compound & space group & case & experiment & theory & result \\
\hline
BaZnGeSe4 & Ama2 & - & band gap 2.46 eV (powder) & hybrid DFT (HSE06) & calculated smallest direct band-gap energy Eg,dir 2.60 eV; bandgap calculated with spin–orbit coupling (SOC) 2.34 eV \\
TiO2-II & Pbcn & - & - & DFT (r2SCAN) & free energy of adsorption ΔG_ads of OH 2.16 eV; overpotential for the oxygen evolution reaction (OER) 1.12 V; reaction free energy of the OH* → O* step 2.35 eV; absolute deviation of ΔG_O − ΔG_OH from 1.6 eV 0.75 eV \\
MgZnO2 & R-3m & (10-14)-oriented surface & - & r2SCAN+rVV10 & surface energy per unit area 1.2 J m⁻² \\
Mo4N3 & P63/mmc & - & - & DFT (r2SCAN) & heat of formation -0.4 eV atom⁻¹ \\